First-principles data

In-Sn-Bi compound In<sub>2</sub>SnBi<sub>2</sub> in #12, Al dopant on a Sn site, dopant: Al, 25% by GGA-PBEsol (remark: doubtful) -> density of states within about 0.4 eV of the Fermi level 0.468 states/eV per atom
La-Co-Bi compound La<sub>3</sub>CoBi in #140, (100) facet, thickness t = 7.4 Å by GGA-PBEsol -> work function 2.37 eV
Co-Pd-Ni compound CoPdNi<sub>2</sub> in #160, (11-20) facet, thickness t = 5.1 Å by GGA-PBEsol -> mean distance to the nearest neighbour 2.391 Å, distance between the film's outermost nuclei 4.165 Å, shortest distance between two atoms 2.300 Å
LaAlS<sub>3</sub> (lanthanum aluminum sulfide) in #167 by WC (remark: doubtful: the cell is unstable against strain in DFT) -> elastic constant C44 18.94 GPa, Poisson's ratio (Hill average) 0.365, longitudinal speed of sound in a polycrystal 5.344 km/s, transverse speed of sound in a polycrystal 2.463 km/s, elastic Debye temperature 302.8 K
ScAl<sub>2</sub>Si (scandium aluminum silicide) in #123, In dopant on an Al site, 1-in-16 replacement by HSE -> density of states within about 0.4 eV of the Fermi level 0.326 states/eV per atom
Pt-Pd-Ni compound PtPd<sub>3</sub>Ni<sub>4</sub> in #139 by AM05 -> computed band gap 0.00 eV
V2MnPd8 in C2/m by r²SCAN -> net magnetic moment 0.75 μB per atom
GaAlNAs in #17, neutral Al vacancy, periodic cell with 32 atoms by HSEsol -> density of states within about 0.4 eV of the Fermi level 0.138 states/eV per atom
Zr-Cu-Al-Ga compound Zr<sub>4</sub>Cu<sub>4</sub>AlGa<sub>3</sub> in #215 by rMS-RPBEl (remark: doubtful: it includes the strain energy of another functional's geometry) -> formation energy -0.40 eV per atom
SnSTe in R3m, neutral Sn-on-Te antisite (3-fold site), 24-atom cell, from the pure elements by GGA-PBEsol -> formation energy -0.09 eV
Ti-Mn-Co compound Ti<sub>5</sub>Mn<sub>4</sub>Co in #123 by SevenNet-l3i5 (machine-learned potential) -> bulk modulus 224 GPa
Nb-Pt compound Nb<sub>7</sub>Pt in #166, Pd dopant on a Pt site, 1-in-4 replacement by GGA-PBEsol -> density of states within about 0.4 eV of the Fermi level 0.830 states/eV per atom
KIO<sub>2</sub>F<sub>2</sub> in #29, (100) facet, thickness t = 8.3 Å by GGA-PBEsol -> ionization potential 6.42 eV
Y-Pd-Cu-Al compound Y<sub>2</sub>PdCuAl<sub>4</sub> in #38 by r²SCAN -> computed band gap 0.00 eV
Y-Ta-Al compound YTaAl in #129, neutral Al vacancy, supercell size: 24 atoms, reference: pure elements by rev-vdW-DF2 -> formation energy 2.49 eV
Hf2Se in P63/mmc by optB88-vdW -> density of states within about 0.2 eV of the Fermi level 0.395 states/eV per atom
BeCN<sub>2</sub> in #122, (110) facet, thickness t = 8.1 Å by r²SCAN -> surface energy 0.32 J/m²
YAuSi (yttrium gold silicide) in #194, neutral Y vacancy, periodic cell with 24 atoms by rev-vdW-DF2 -> density of states within about 0.4 eV of the Fermi level 0.518 states/eV per atom
PtTeCl<sub>2</sub> in #2, two-dimensional structure, 1-layer-thick film by rVV10 -> hole mass (harmonic mean over directions) 1.742 m_e
Hf-Sc-Ni-Al compound HfScNi<sub>2</sub>Al<sub>10</sub> in #139 by LAK -> density of states within about 0.4 eV of the Fermi level 0.305 states/eV per atom
Fe-Ir-Ga compound FeIrGa in #189, (10-10) facet, thickness t = 16.4 Å by GGA-PBEsol -> density of states within about 0.2 eV of the Fermi level 0.760 states/eV per atom, spin polarisation near the Fermi level -24.58 %, largest spin moment on one atom 2.816 μB
Pb<sub>4</sub>SnSe<sub>4</sub>Te in #8 by HLE16 -> computed widest gap near the Fermi level 1.188 eV, computed gap between filled and empty levels 1.188 eV [lab value: Pb4SnSe4Te (alloy, Fm-3m): band gap 0.14 eV (300 K, handbook value)]
Ga<sub>6</sub>Al<sub>2</sub>N<sub>5</sub>P<sub>3</sub> in #8, Si dopant on a P site (site 3 of 3), 1-in-6 replacement by GGA-PBEsol (remark: doubtful) -> substitution energy 1.79 eV
MgCdZn<sub>2</sub>O<sub>4</sub> (magnesium cadmium zinc oxide) in #160, neutral antisite Cd on the Mg sublattice, supercell size: 32 atoms, reference: pure elements by PBEsol+D3(BJ) (remark: doubtful: it includes the strain energy of another functional's geometry) -> formation energy 3.37 eV